Calculated properties

- In2TeS (Pmn21), +2% uniaxial strain along [001], other dimensions held: r²SCAN theoretical direct band gap 1.605 eV
- TiNbCu4Al2 (Pmm2, no. 25): GAM formation energy per atom -0.07 eV/atom
- ZrGeS2Se2 (P-3m1, no. 164): LDA V/N 21.1 Å³ per atom
- B2 RuAl (Pm-3m): PBEsol resistivity ρ at 300 K 6.6 μΩ-cm [expt.: resistivity = 14.3 μΩ cm (polycrystal, 300 K, van der Pauw)]
- InGaSSe (Cm, no. 8): r2SCAN-L harmonic average of the effective mass of holes over crystal directions 0.386 m_e
- CaBi2S4 (C2/m, no. 12): PBEsol static dielectric constant 25.6
- Mo2Ti3Mn (R-3m): HSEsol VRH shear modulus G 88.52 GPa, VRH Young's modulus 229.8 GPa, C11 306.6 GPa, C12 90.79 GPa, C13 152.4 GPa, C33 308.9 GPa
- HfSnGe2O8 (I-4, no. 82): PBEsol VRH shear modulus G 75.28 GPa, VRH Young's modulus 201.7 GPa, C11 390.1 GPa, C12 177.4 GPa, C13 129.8 GPa
- GaAlB2As4 (Cm, no. 8): PBEsol theoretical direct band gap 0.684 eV
- LaTe2 (lanthanum ditelluride) (Pmmn, no. 59): PBEsol B0 59 GPa
- Cu3Zn (P-6m2, no. 187): r²SCAN density of electronic states g(E) within roughly 0.2 eV on either side of the Fermi level 0.292 states/eV per atom, average band velocity magnitude at EF 10.09 10⁵ m/s, intraband plasma frequency ωp (isotropic average) 8.453 eV, basal-plane Drude plasma energy ħω_p 8.244 eV, ħω_p,c 8.856 eV, orientation-averaged ρλ product 7.437 10⁻¹⁶ Ω m²
- CuSiBiS (R3m, no. 160): PET-OMAD-S (machine-learned potential) formation energy per atom -0.04 eV/atom
- Ti2Hf5C7 (R3m, no. 160): r2SCAN+SOC theoretical band gap 0.78 eV
- MgIn2Te4 (magnesium indium telluride) (I4/m, no. 87): HSE06 crystallographic density Dx 5.024 g/cc, mean nearest-neighbour distance 2.834 Å, unit-cell parameter a 8.313 Å, c-axis length 7.312 Å, mean distance d_avg of the 4 nearest atoms from the Mg site 2.903 Å [expt.: MgIn2Te4 (β-Cu2HgI4 type, I-42m): density = 5.39 g/cm³]
- V2Sn (I4/mmm): HSE06 (remark: without LO-TO splitting) highest-frequency Γ mode without LO–TO splitting 275 cm⁻¹
- AuNi2Zn (I-4m2, no. 119): r²SCAN lowest zone-center optical phonon frequency (negative if imaginary) 124.2 cm⁻¹
- La2AsS (P4/mmm, no. 123): N12 elastic-constant Debye temperature TD 293.9 K
- double perovskite Ba2LuBiO6: PBEsol V/N 15.3 Å³ per atom
- MgHfIrTl (F-43m), on the lattice of MgHfIrAl: r²SCAN static dielectric constant 27.5
- Nb2TaMo3 (P4mm, no. 99): r²SCAN resistivity ρ at 300 K 6.8 μΩ-cm
- TaNbAsP (Imm2, no. 44): r²SCAN V/N 16.6 Å³ per atom
- TaNi (P4/nmm, no. 129), under biaxial strain of +0.75% in the (001) plane: PBEsol density of electronic states g(E) within roughly 0.2 eV on either side of the Fermi level 0.558 states/eV per atom, average band velocity magnitude at EF 4.380 10⁵ m/s, energy relative to the unstrained structure 1.549 meV/atom, ⟨σ∥⟩ (tension positive) 2.303 GPa
- In4P2AsSb (P3m1): PET-OMat-S (machine-learned potential) lowest zone-center optical phonon frequency (negative if imaginary) 26.81 cm⁻¹
- Ti2CS (R3m, no. 160): PBEsol V/N 12.1 Å³ per atom [expt.: Ti2CS (P63/mmc): volume = 12.49 Å³/atom (diffraction)]